Computed values

At the r2SCAN+U level, BaCrFeO8Rb2 in R3m, no. 160 shows a ρ of 4.21 g/cm^3 and a decomposition energy ΔE_d (compound minus competing phases) of 48 meV per atom.

According to r2SCAN+rVV10, As3Ge3Li in R3m, no. 160 has a net magnetization of 0.00 μB/atom.

According to r2SCAN+rVV10, Cs5P3Sn in P21/c, no. 14 (temperature: 300) has a maximum directional lattice thermal conductivity at 300 K from the Boltzmann transport equation with r2SCAN of 0.28 W/mK, an isotopically pure average lattice thermal conductivity at 300 K (r2SCAN, BTE) of 0.26 W/mK, a Γ_4ph/Γ_total of heat-carrying phonons at 300 K (r2SCAN, BTE) of 15.6 %, a thermal-conductivity-weighted median phonon mean free path at 300 K from r2SCAN BTE calculations of 3.4 nm, a lattice contribution to the thermal conductivity along a at 300 K (Boltzmann transport, r2SCAN functional) of 0.27 W/mK and a κ_ph(300 K) parallel to b from the Peierls–Boltzmann equation at the r²SCAN level of 0.28 W/mK.

At the DFT (r2SCAN) level, ZnPo in F-43m shows a G-modulus of 20 GPa and an E-modulus of 51 GPa.

According to r2SCAN+U, O3W in P21/c, no. 14 has a V/N of 13.2 Å³/atom. In the lab, O3W (P4/nmm) shows a volume of 13.83 Å³/atom (diffraction).

According to linear response in r2SCAN, CoNi4Si8Zn2 in I4/m, no. 87 (spin-orbit: if heavy) has an electron-phonon mass enhancement parameter λ of 0.48.

According to DFT (r2SCAN), Si3Zr2 in I-4m2, no. 119 has a ρ of 5.18 g/cm^3, a decomposition energy ΔE_d (compound minus competing phases) of 5 meV per atom, a cohesive energy of 5.86 eV per atom and a density of states at the Fermi energy of 0.22 per eV per atom.

At the r2SCAN+rVV10 level, Ga2MgP4Si in I-42m, no. 121 (temperature: 300) shows a maximum directional lattice thermal conductivity at 300 K from the Boltzmann transport equation with r2SCAN of 31.34 W/mK, an isotopically pure average lattice thermal conductivity at 300 K (r2SCAN, BTE) of 30.58 W/mK, a Γ_4ph/Γ_total of heat-carrying phonons at 300 K (r2SCAN, BTE) of 6.0 %, a thermal-conductivity-weighted median phonon mean free path at 300 K from r2SCAN BTE calculations of 315.5 nm, a lattice contribution to the thermal conductivity along a at 300 K (Boltzmann transport, r2SCAN functional) of 31.34 W/mK and a κ_ph(300 K) parallel to b from the Peierls–Boltzmann equation at the r²SCAN level of 31.34 W/mK.

At the r2SCAN+rVV10 level, TiGeTe in P4/nmm shows a ρ of 6.62 g/cm^3, a decomposition energy ΔE_d (compound minus competing phases) of -2 meV per atom, a cohesive energy of 4.47 eV per atom and a density of states at the Fermi energy of 0.25 per eV per atom.

According to r2SCAN+rVV10, Ge3I2Se2 in R-3m, no. 166 has a net magnetization of 0.00 μB/atom.

According to DFT (r2SCAN), Be7SiN6 in Pmm2 has an optical dielectric constant calculated with r2SCAN of 4.31.

According to DFT (r2SCAN), rutile-type F2Mn has a G-modulus of 29 GPa and an E-modulus of 79 GPa. Experimentally, it has a shear modulus of 30 GPa (single crystal, Voigt-Reuss-Hill average of measured single-crystal constants).